First-principles data

KOCN (Ima2) was studied in DFT-r2SCAN, where its volume per atom equals 15.9 Å³ per atom.

Within rev-vdW-DF2, CsNa3O2 (R-3m) is found to have a volume per atom of 18.7 Å³ per atom.

Ti2MnAl (Fm-3m) was studied in DFT-r2SCAN, where its volume per atom equals 14.6 Å³ per atom.

Within r²SCAN+D4, LaBiO2Te (P3m1) is found to have a volume per atom of 21.8 Å³ per atom.

tetragonal LiNH2 was studied in DFT-r2SCAN, where its volume per atom equals 7.8 Å³ per atom. Experiment gives it a volume of 8.15 Å³/atom (diffraction).

SrZnHf2O6 (R3) was studied in HSEsol, where its volume per atom equals 12.4 Å³ per atom.

Tl6SCl4 (P4/mnc) was studied in r²SCAN+rVV10, where its volume per atom equals 28.8 Å³ per atom.

Within r²SCAN+U, Sr2FeSnO5 (Ima2) is found to have a volume per atom of 14.5 Å³ per atom.

AgMnF3 (R-3) was studied in r²SCAN+U, where its volume per atom equals 14.7 Å³ per atom.

W2HBr5 (Amm2) was studied in r²SCAN+U+rVV10, where its volume per atom equals 28.0 Å³ per atom.

Within DFT-PBE, Cs2Zn3Se4 (Ibam) is found to have a volume per atom of 30.0 Å³ per atom.

CsBeAlAs2 (I-4m2) was studied in r²SCAN+rVV10, where its volume per atom equals 24.0 Å³ per atom.